Computed values

## In7P2As3Sb2 (R3m), uniaxially strained by -1.5% along [1-100]
PBEsol results
atomic volume: 29 Å³/atom

## Li2ZnSnS2Se2 (C2)
PBEsol results
remark: doubtful
hole effective mass (harmonic mean over directions): 0.525 m0

## CoBiS (Pmn21), biaxially strained by +1.5% in the (010) plane
PBEsol results
atomic volume: 18 Å³/atom

## 2H-SiC (P63mc)
PET-OMat-S (machine-learned potential) results
average κ_L at 300 K: 431.0 W m-1 K-1
basal-plane (⊥ c) lattice thermal conductivity at T = 300 K: 462.3 W m-1 K-1
lattice thermal conductivity κ_L along c at 300 K: 368.5 W m-1 K-1
direction-averaged lattice contribution to the thermal conductivity at 300 K with every element isotopically pure: 481.9 W m-1 K-1
lab value: SiC (6H, P63mc): thermal conductivity = 4.9 W/(cm K) (single crystal, in the basal plane, 300 K, n-type, N impurity 1e17 per cm3, longitudinal heat flow), thermal conductivity = 273 W/(m K) (single crystal, along c, 300 K, semi-insulating); SiC (phase not stated): thermal conductivity = 5 W/(cm K) (approximate)

## Ga4BAs5 (I-4m2)
PBEsol+D3 results
calculated band gap: 0.6 eV

## PdTe5 (P2/m)
LDA results
formation energy per atom: -0.2 eV/atom

## Au2AsPSe8 (C2)
r2SCAN results
hole effective mass (harmonic mean over directions): 1.140 m0

## Nb5W (C2/m)
PBEsol results
electronic density of states near the Fermi level (within about 0.2 eV): 1.195 states/eV per atom
Hill shear modulus: 35.15 GPa
polycrystalline Young's modulus (Hill): 99.62 GPa
Voigt-Reuss-Hill Poisson ratio ν_VRH: 0.417
polycrystalline longitudinal sound velocity: 4.853 km/s
aggregate shear-wave velocity V_S: 1.833 km/s

## YPdIn (P-62m)
TM results
electronic density of states near the Fermi level (within about 0.4 eV): 0.607 states/eV per atom

## Bi2O2Se (I4/mmm), biaxially strained by +1% in the (100) plane
LDA results
lowest q = 0 optical phonon frequency ν_opt (minus sign if imaginary): 23.44 cm-1

## CsRbLa2O4 (P-6m2), biaxially strained by +3% in the (0001) plane
PBEsol results
total energy per atom referenced to zero strain: 20.60 meV atom⁻¹
average of the two in-plane principal stresses (tension taken as positive): 5.339 GPa

## Ti4AuZn (P4/mmm), on the lattice of Ti4NiZn
r2SCAN results
ρ × λ parallel to the c axis: 21.14 10⁻¹⁶ Ω m²

## NbAu2Ag (P4/mmm)
LDA results
formation energy per atom: -0.1 eV/atom

## V5Mo (P-3m1), biaxially strained by +1.2% in the (0001) plane
r2SCAN results
remark: without LO-TO splitting
highest-frequency Γ mode without LO–TO splitting: 287 cm-1

## Ir5Pt (Cmmm)
SevenNet-0 (machine-learned potential) results
Hill shear modulus: 65.02 GPa
polycrystalline Young's modulus (Hill): 182.2 GPa
Voigt-Reuss-Hill Poisson ratio ν_VRH: 0.401
polycrystalline longitudinal sound velocity: 4.266 km/s
aggregate shear-wave velocity V_S: 1.734 km/s
Debye temperature derived from elastic moduli: 238.1 K

## BaPdO3 (P63/mmc)
TASK results
CBM effective mass: 1.31 m0

## Li3NbV2Co3Al3 (Imm2)
HSE06 results
frequency of the highest optical mode at Γ in the computed cell: 565.0 cm-1
energy of mixing ΔE_mix (reference states: LiNbCoAl and LiVCoAl, both in space group F-43m): 10.36 meV atom⁻¹

## Hg2AsI2 (P-1), in the Hg2SbI2 lattice
HSE06+D3(BJ) results
calculated band gap: 2.4 eV

## BiOF (R-3m), in the ErOF lattice
r2SCAN results
remark: without LO-TO splitting
highest-frequency Γ mode without LO–TO splitting: 542 cm-1

## BeZnSe2 (Pmn21)
r2SCAN results
calculated band gap: 2.9 eV

## Sn2Si3Ge5 (R3m)
LDA results
Hill shear modulus: 46.24 GPa
polycrystalline Young's modulus (Hill): 113.6 GPa
elastic constant C11: 132.6 GPa
elastic constant C12: 39.70 GPa
elastic constant C13: 32.69 GPa
elastic constant C33: 153.3 GPa

## stishovite (SiO2) (P42/mnm)
PBEsol results
elastic constant C44: 240.5 GPa
Voigt-Reuss-Hill Poisson ratio ν_VRH: 0.210
polycrystalline longitudinal sound velocity: 11.67 km/s
aggregate shear-wave velocity V_S: 7.068 km/s
Debye temperature derived from elastic moduli: 1169 K
lab value: C44 = 252 GPa (stishovite (rutile structure), 298 K), Poisson's ratio = 0.204 (ultrasonic sound velocities), longitudinal speed of sound = 11.771 km/s (stishovite, single crystal, 298 K, Hill average from single-crystal constants, Brillouin scattering), transverse speed of sound = 7.174 km/s (polycrystal, ultrasonic), Debye temperature = 1183 K (single crystal, from elastic constants, mean sound speed from measured single-crystal elastic constants)

## LaSc2In3Te6 (Cm)
r²SCAN+SOC results
atomic volume: 34 Å³/atom

## Mg3PtPd2 (P4/mmm)
LDA results
remark: doubtful: it includes the strain energy of another functional's geometry
formation energy per atom: -0.8 eV/atom